Simulation summary

When siderite (iron carbonate) is calculated with revPBE (remark: in its own antiferromagnetic order), the magnetic moment per atom is 0.0 μ_B/atom. When barium gadolinium niobate double perovskite in I4/m, no. 87 is calculated with revPBE+D3, the magnetic moment per atom is 0.7 μ_B/atom. We ran r2SCAN+rVV10 on monoclinic europium phosphate in P2₁/c, no. 14 and found that its magnetic moment per atom is 1.0 μ_B/atom. We ran BLYP on orthorhombic LiEuPSe₄ in Ama2, no. 40 (remark: it relaxed far from the starting structure; in its own antiferromagnetic order) and found that its magnetic moment per atom is 0.0 μ_B/atom. When rhombohedral cobalt titanate in R3̄, no. 148 is calculated with vdW-DF2 (remark: in its own antiferromagnetic order), the magnetic moment per atom is 0.0 μ_B/atom. In experiments on LiCuVO4 (Imma), the saturation moment per atom is 0.1643 μB (single crystal, in a saturating field, along c, 1.3 K, pulsed-field magnetisation). We ran DFT-PBE on orthorhombic lithium copper vanadate (remark: in its own antiferromagnetic order) and found that its magnetic moment per atom is 0.0 μ_B/atom. Experimentally, GaV4S8 (F-43m) has a saturation moment per atom of 0.062 μB. We ran hybrid DFT (HSE06) on cubic GaV₄S₈ and found that its magnetic moment per atom is 0.5 μ_B/atom. Experimentally, Sr3Cr2O8 (monoclinic, orbitally ordered, C2/c) has a saturation moment per atom of 0.1515 μB (single crystal, in a saturating field, 1.5 K, pulsed high-field magnetisation). When rhombohedral Sr₃Cr₂O₈ in R3̄m, no. 166 is calculated with revPBE+D3, the magnetic moment per atom is 0.2 μ_B/atom.